How well do first-principles methods describe SrPdSi3 (I4mm)?

Debye temperature. In the lab it is 359 K (polycrystal, calorimetric, low-temperature heat capacity). Calculations give 384.2 K with GGA-PBEsol, 383.7 K with r²SCAN, 366.7 K with PET-OMAD-S (machine-learned potential) and 388.2 K with HSE.

Lattice constant c. Measurements give 10.029 Å (X-ray powder diffraction). Calculations give 10 Å with r²SCAN and 9.901 Å with GGA-PBEsol.

Lattice constant a. In the lab it is 4.296 Å (X-ray powder diffraction). Calculations give 4.312 Å with r²SCAN and 4.286 Å with GGA-PBEsol.